Simulation summary

| formula | space group | case | theory | result | observed |
|---|---|---|---|---|---|
| CuI | #12 | - | DFT-HSE06 | calculated least direct gap 0.40 eV | CuI (F-43m): band gap 2.95 eV |
| Li3VS4 | P-43m | start: r²SCAN | GW (G0W0@r2SCAN) | calculated band gap 4.09 eV | - |
| Ir₂ThB₂ | #70 | - | DFT-r2SCAN | net magnetic moment 0.00 μB per atom | - |
| ordered MnSb₀.₇₅As₀.₂₅ | #187 | - | DFT-r2SCAN | density 6.63 g/cm³; energy above competing phases 29 meV/atom; cohesive energy 3.19 eV/atom; states at Fermi level 0.42 per eV per atom | - |
| Mn2Be17 | R-3m | - | DFT-r2SCAN | formation energy -0.09 eV per atom | - |
| K₂CO₃ | #15 | - | DFT-r2SCAN | formation energy -1.83 eV per atom | K2CO3 (P21/c): formation enthalpy -1150.2 kJ/mol (powder, 298.15 K, solution calorimetry) |
| InFeSr₂O₅ | #46 | - | BEEF-vdW | largest atomic moment 3.42 μB; magnetisation 0.00 T; lead of parallel spins over the best other order -199 meV per magnetic atom | - |
| Cd(OH)Cl·4H2O | P1 | compare: mixture | DFT (LDA) | volume in LDA 9.09 Å³ per atom; formation energy in LDA -1.262 eV per atom | - |
| cubic perovskite CaCsBr₃ | - | - | G0W0 with spin-orbit coupling | calculated band gap 7.17 eV | - |
| PdAg₂Cl₆ | #149 | - | DFT-r2SCAN | density 4.28 g/cm³; cohesive energy 2.55 eV/atom | - |
| PbPtBr6 | P42/m | - | DFT-r2SCAN | formation energy -0.65 eV per atom | - |
| NaTaO2(OH)2 | Fdd2 | - | r2SCAN+rVV10 | calculated least direct gap 4.02 eV | - |
| 2H-TaS₂ | - | - | optB86b-vdW | net magnetic moment 0.00 μB per atom | - |
| LaLiSi₂S₆ | #5 | - | DFT-r2SCAN | density 2.80 g/cm³; cohesive energy 4.51 eV/atom | - |
| PN₂H | #19 | - | DFT-HSE06 | calculated band gap 6.28 eV | - |
| PbCs₂SeBr₆ | #87 | - | r2SCAN+rVV10 | net magnetic moment 0.00 μB per atom | - |